With PBE+D3, we obtain for Pb substituting for In in a sheet of InGaSSe (1 in 9) (remark: doubtful: the moment doesn't fit the electron count, so bands are partly filled on this k-mesh) a net μ_spin per cell of 0.504 Bohr magnetons and a maximum site-projected spin moment of 0.160 Bohr magnetons.

With PBE+D3(BJ), we obtain for the rhombohedral GaAl₃O₆ (11-20) surface (space group R-3) (4.8 Å slab) a conduction band minimum below the vacuum level of 4.01 eV.

Calculations on tetragonal RbNaClI (space group P4mm) with DFT (PBE) yield an average volume per atom of 39.4 Å³ per atom.

With DFT (PBE), we obtain for a substitutional Te impurity at the Sb site in wurtzite InSb (dopant: Te, 25%) a computed occupied-unoccupied gap of 0.000 eV.

Calculations on tetragonal Ti₂V₂Mn₂FeCo (space group P4mm) with DFT (PBE) yield a computed band gap of 0.00 eV.

With optB88-vdW, we obtain for a two-dimensional structure of NbSe₂ a work function Φ of 5.66 eV.

With PET-OMAD-S+D3(BJ) (machine-learned potential), we obtain for HfZrBr2Cl6 (space group P1) a heat of formation of -1.85 eV atom⁻¹.

When AlSb (F-43m) is measured, the band gap is 1.6 eV. Calculations on AlSb (space group F-43m) with hybrid DFT (HSE06) yield a computed band gap of 1.75 eV.

Calculations on a two-dimensional structure of monoclinic Ga₃Se₂S (space group Cm) (2 layers thick) with DFT (LDA) yield a computed minimum direct band gap of 1.596 eV.

Measurements on Ag (Fm-3m) find a mean surface energy of 1.13 J/m² (solid-vapor). Calculations on the cubic Ag (110) surface (space group Fm-3m) (8.8 Å slab) with SCC-DFTB (tight binding) yield a specific surface energy of 1.22 J/m^2.

With PET-OMAD-S (machine-learned potential), we obtain for Zn substituting for Ga (next to 2 As and 2 P) in Ga4P3As (space group P-4m2) (1 in 16) a ΔE_sub of 0.65 eV.

Calculations on the hexagonal HfN (10-10) surface (space group P6₃/mmc) (8.1 Å slab) with DFT (r2SCAN) yield a DOS near E_F (about ±0.2 eV) of 0.322 states/eV per atom.